DFT results

According to DFT (LDA), Ba2InSbSe5 (No. 36) has an atomic volume of 28.2 Å³ per atom. Experiment gives Ba2InSbSe5 (Cmc21) a volume of 29.56 Å³/atom (153 K, diffraction).
At the r²SCAN+D3 level, TaV2 Laves phase (No. 227) shows an atomic volume of 14.7 Å³ per atom. Measurements on it find a volume of 15.29 Å³/atom (diffraction).
At the optB86b-vdW level, H-phase Ti2AlC shows an atomic volume of 13.8 Å³ per atom.
According to revPBE, Heusler Ni2NbGa (No. 225) has an atomic volume of 13.6 Å³ per atom.
According to DFT (PBEsol), tetragonal Pb3O4 has an atomic volume of 18.6 Å³ per atom. Measurements on it find a volume of 18.20 Å³/atom (293 K, diffraction).
At the hybrid DFT (HSE06) level, half-Heusler TiCoSb (F-43m) shows an atomic volume of 16.4 Å³ per atom.
According to r²SCAN+D3, beta-NaFeO2-type LiInS2 has an atomic volume of 22.4 Å³ per atom. Measurements on it find a volume of 22.43 Å³/atom (diffraction).
According to PET-OMat (a learned potential that was trained on PBE), at its own relaxed structure and not DFT's, CeRh3 (Pm-3m) has an atomic volume of 16.7 Å³ per atom. In experiments on CeRh3 (Pm-3m), the volume is 16.28 Å³/atom (diffraction).
According to PET-OMat (a learned potential that was trained on PBE), at its own relaxed structure and not DFT's, SeO2 (No. 135) has an atomic volume of 16.5 Å³ per atom. As measured, SeO2 (P42/mbc) has a volume of 14.75 Å³/atom (286 K, diffraction).
At the r²SCAN, at 300 K with vibrations level, Ba (No. 229) shows an atomic volume of 66.2 Å³ per atom. In the lab, it shows a volume of 63.44 Å³/atom (300 K, diffraction).
At the PBE0 level, KClO4 (No. 62) shows an atomic volume of 15.8 Å³ per atom. Experiment gives KClO4 (Pnma) a volume of 14.80 Å³/atom (120 K, diffraction).
At the vdW-DF-cx level, η-TiNi3 (No. 194) shows an atomic volume of 11.3 Å³ per atom. Experimentally, it has a volume of 11.67 Å³/atom (diffraction).